Simulation summary

TiNH (space group F-43m) (+1.5% shear strain between [001] and [110]) was studied in HSE03, where its lowest zone-center optical phonon frequency (negative if imaginary) equals 176.4 cm^-1.
Within PET-OMat-S (machine-learned potential), NiInGe (space group No. 216) is found to have a G_H of 26.07 GPa, a modulus of elasticity (Hill average) of 71.72 GPa, an elastic constant C11 of 136.0 GPa, an elastic constant C12 of 76.10 GPa, an elastic constant C44 of 23.76 GPa and a VRH Poisson's ratio of 0.376.
ZrCoNiZn (space group No. 216) (-0.5% uniaxial strain along [111]) was studied in PET-OMat-S (machine-learned potential), where its E(ε) − E(0) equals 0.187 meV atom⁻¹ and its uniaxial normal stress (compression negative) equals -0.884 GPa.
Within PBEsol, ordered Sc2Hf0.5Ti0.5In3 (space group No. 139) (remark: doubtful: two programs disagree under PBEsol) is found to have a net magnetic moment μ of 0.14 μB per atom.
Within r2SCAN, K2CdGeS4 (space group I-4) (remark: without LO-TO splitting) is found to have a highest phonon wavenumber at q = 0 (without LO–TO splitting) of 384 cm^-1.
Cd2Zn4SOTe4 (space group No. 5) was studied in SevenNet-l3i5 (machine-learned potential), where its incompressibility equals 49 GPa.
zinc monoxide (space group No. 160) was studied in PBEsol, where its atomic volume equals 11.8 A^3/atom. Experiment gives ZnO (P63mc) a volume of 11.90 Å³/atom (298 K, diffraction).
Within HSE06, Cd2SnO4 (space group Pbam) (+1.2% biaxial strain in the (100) plane) is found to have an a-axis lattice constant of 5.513 angstrom, a b of 10.09 angstrom, a lattice constant c of 3.233 angstrom, a ρ of 7.525 g/cm³, an avg. NN distance r_NN of 2.122 angstrom and a d_min(Cd–first shell) of 2.243 angstrom. In the lab, Cd2SnO4 (Pbam) shows a = 5.546, b = 9.888, c = 3.193 Å (diffraction, on the paper's own axes).